DFT results

At the PBEsol level, Be$_{2}$Zn$_{3}$S$_{3}$Te$_{2}$ (R3m, no. 160) shows a theoretical E$_{g}$ (direct) of 0.597 eV. At the PBEsol level, SrAg2Te2 (P-3m1) (remark: doubtful) shows a static dielectric constant ε$_{0}$ of 14.5. At the HSE06 level, Ba$_{2}$SrMgTe$_{4}$ (P2/m, no. 10) shows a formation energy per atom of -1.68 eV per atom. According to MACE-MPA-0 (machine-learned potential), V$_{5}$Ge (P$\bar{6}$2m, no. 189) (remark: without LO-TO splitting) has a highest phonon wavenumber at q = 0 (without LO–TO splitting) of 195 1/cm. According to TASK, Cs2Zn2BiP (P-6m2) has a reflectance (589 nm) of 24.10 %, an optical constant n at 589 nm of 2.847, an extinction coefficient at 589 nm of 0.452, an optical constant n at 193 nm of 1.713 and an extinction coefficient at 193 nm of 1.174. According to r²SCAN+rVV10, C$_{10}$H$_{12}$N$_{2}$ (P2$_{1}$/c, no. 14) (at 1 GPa) has an average volume per atom of 7.8 Å3/atom. In experiments on C10H12N2 (P21/c) at ambient pressure, the volume is 9.28 Å³/atom (298 K, diffraction). According to r2SCAN, Ru$_{2}$NiCu$_{2}$Al$_{5}$ (Cm, no. 8) has an average volume per atom of 14.2 Å3/atom. According to PBEsol, V2OH2F2 (C2/c) (+3.6% shear strain between [010] and [001]) (remark: doubtful) has a CBM effective mass of 2.14 m₀.